Computed values

DFT-LDA gives a sheet of BAs (space group #194) (2 layers) an electron affinity (EA) of 5.0 eV.
PW91 predicts that rutile VO2 has a calculated bandgap energy of 0.0 eV. Experimentally, VO2 (phase not stated) has an optical gap of 0.6 eV (semiconducting low-temperature phase, approximate, gradual absorption edge, optical absorption).
SevenNet-l3i5 (machine-learned potential) predicts that LiAgTa2O6 (space group #155) has a θD from elastic constants of 432.1 K.
DFT-LDA predicts that a neutral silicon-on-tungsten antisite in WMoGeSi3 (space group #99) (24-atom cell) has an electronic density of states near the Fermi level (within about 0.4 eV) of 0.283 states/eV per atom.
DFT (PBEsol) predicts that a (1 0 0)-oriented PbCdS2 surface (space group #31) (7.7 Å film) has an electron affinity (EA) of 3.7 eV.
PW91 gives a (1 1 0)-oriented FePtGa2 surface (space group #123) (10.5 Å film) (remark: doubtful) a calculated bandgap energy of 0.0 eV.
DFT (PBEsol) predicts that a (11-20)-oriented Ga5As4Sb surface (space group #160) (8.1 Å film) has a surface energy σ of 0.6 J/m^2.
DFT (PBEsol) gives A15 Nb3Ga an electronic density of states near the Fermi level (within about 0.4 eV) of 1.273 states/eV per atom.
DFT (r2SCAN) gives wolframite-type InTaO4 a cell parameter a of 4.842 Å, a b-axis length of 5.799 Å and a cell length c of 5.168 Å. Experimentally, it has a = 4.826, b = 5.775, c = 5.155 Å (wolframite, powder XRD, on the paper's own axes).
PBE+D3(BJ) gives In2TeSe (space group R3m) a cell parameter a of 4.189 Å, a cell length c of 50.74 Å, a density of 5.636 g/cm³, a ⟨dNN⟩ of 2.755 Å and an average layer spacing d_avg of 8.457 Å.
EAM (force field) predicts that FePtNi2 (space group #47) has a cell volume per atom of 12 Å³ per atom.
hybrid DFT (HSE06) gives niobium on the tungsten site in WMoS2Se2 (space group #164) (1 in 6) a calculated highest occupied to lowest unoccupied eigenvalue gap of 0.000 eV.
DFT (r2SCAN) gives a neutral missing oxygen atom in BeTeO4 (space group #82) (30-atom cell) a mean radial shift ⟨Δr⟩ of the defect's first neighbours (negative if inward) of 0.141 Å and a maximum displacement of a host atom from its unrelaxed position of 0.511 Å.
rev-vdW-DF2 predicts that indium on the molybdenum site in NbMoSe2Te2 (space group #187) (1 in 4) has a cell parameter a of 3.497 Å, a cell length c of 13.67 Å, an average bond length at the dopant site (6 nearest neighbors) of 2.940 Å and a volume change per atom of 3.145 %.
HSE06@PBE gives indium on the gallium site in Ga3Nb3N8 (space group #174) (1 in 6) (remark: doubtful) a calculated maximum bandgap in the neighbourhood of the Fermi energy of 1.963 eV and a calculated highest occupied to lowest unoccupied eigenvalue gap of 1.963 eV.
r²SCAN+D3(BJ) predicts that a sheet of Bi2OS2 (space group P4/nmm) (1 layer) has an electron affinity (EA) of 3.9 eV.
rev-vdW-DF2 gives a neutral missing selenium atom (3-fold site) in MgIn2Se4 (space group #166) (28-atom cell, from the pure elements) a formation enthalpy of 2.2 eV.
PET-OMat-S (machine-learned potential) predicts that a sheet of Hf2Ta2S4TeSe3 has an E_mix (reference: HfTaS2Se2 and HfTaS2Te2 sheets of the same type) of 1.869 meV/atom.
DFT (PBE) predicts that a (1 1 0)-oriented Ga2Al2PN3 surface (space group #42) (11.9 Å film) has an electron affinity (EA) of 3.6 eV.
WC predicts that a (0 1 0)-oriented NiP surface (space group #61) (10.3 Å film) has an electronic density of states near the Fermi level (within about 0.4 eV) of 0.456 states/eV per atom.
MACE-MPA-0 (machine-learned potential) gives BaCdO2 (space group #123) a θD from elastic constants of 293.2 K.
DFT (r2SCAN) gives Pb substituting for In in Sc3InGa2N6 (space group Cm) (1 in 4) (remark: doubtful) a total spin magnetic moment of the cell of 0.996 μ_B.
MACE-MPA-0 (machine-learned potential) gives the (010) surface of SnGeO4 (space group Cmmm) (13.1 Å film) a surface energy σ of 1.0 J/m^2.
DFT-LDA gives a (0 1 0)-oriented Fe3CoPdNi surface (space group #38) (5.3 Å film) a ⟨dNN⟩ of 2.417 Å, a vertical distance between the film's topmost and bottommost nuclei of 3.782 Å and a shortest interatomic distance d_min of 2.335 Å.